First-principles data

argutite (GeO2), (100)-oriented surface, t_film = 8.9 Å by HSE06@PBE -> calculated band-gap energy 3.94 eV [expt.: bulk GeO2 (rutile, P42/mnm): band gap = 4.68 eV (10 K, optical absorption)]
rhombohedral Al2SnGeO6 in R3 by PBE -> heat of formation -1.96 eV per atom
fluorite-type ScH2 (110) surface, t_film = 8.4 Å by LDA -> DOS near EF (about ±0.2 eV) 0.297 states/eV per atom
W3Ge2Si4, film with its surfaces parallel to the (100) planes, ~12 Å slab cut parallel to {112} of the tetragonal parent structure, with Pt occupying the outermost Si sites by LDA -> average nearest-neighbour interatomic distance 2.496 angstrom, vertical height h between the lowest and highest atoms 11.38 angstrom, nearest-neighbour separation between a substitutional atom and the host film 2.393 angstrom
monoclinic Al2NiCo (001) surface in P21, t_film = 9.1 Å by r2SCAN -> E_vac − EF 4.45 eV
monoclinic Ga4In4AsP7 in Pm by r2SCAN -> average distance between As and its 4 nearest neighbours 2.500 angstrom, average distance between P and its 4 nearest neighbours 2.469 angstrom
zeta′-GaAg2 by PBE -> mean atomic volume 17.3 Å^3/atom
monoclinic MoZrW2Te8 in Pm by LDA -> calculated band-gap energy 0.00 eV
trigonal Mg4GeSiO8 in P3m1, Sn_Mg defect (site 2 of 2), on 1 of 8 sublattice sites by PBE -> lattice parameter a 6.268 angstrom, unit cell dimension c 4.913 angstrom, ⟨dNN⟩ (dopant site, 6-fold coordination) 2.433 angstrom, per-atom volume change ΔV/V0 7.937 %
monoclinic ZrNa4CO6 (100) surface in C2, t_film = 9.3 Å by PBE0@PBE -> calculated minimum direct energy gap 5.238 eV
monoclinic Ti3ZrO8 in Cm by PBEsol -> lattice parameter a 10.55 angstrom, b-axis lattice constant 3.837 angstrom, unit cell dimension c 7.650 angstrom
monoclinic H4CdZnO4 in P2/m, two-dimensional structure, number of layers: 1 by r2SCAN+D3(BJ) -> electron affinity (EA) 1.46 eV